First-principles data

DFT-r2SCAN run on rock-salt yttrium arsenide in Fm-3m finished: heat of formation = -1.82 eV per atom [experimental value: formation enthalpy = -324 kJ/mol (298 K, thermochemical tables)]
DFT-r2SCAN run on Mg7Sb2Si2 in Cmm2 finished: volume per atom = 24.7 Å³ per atom
DFT-r2SCAN run on wurtzite BeS in P63mc, (21-30) surface finished: surface energy σ = 0.65 J/m²
DFT-r2SCAN run on CoPd2Ti in P4/mmm finished: magnetization M = 0.20 Bohr magnetons per atom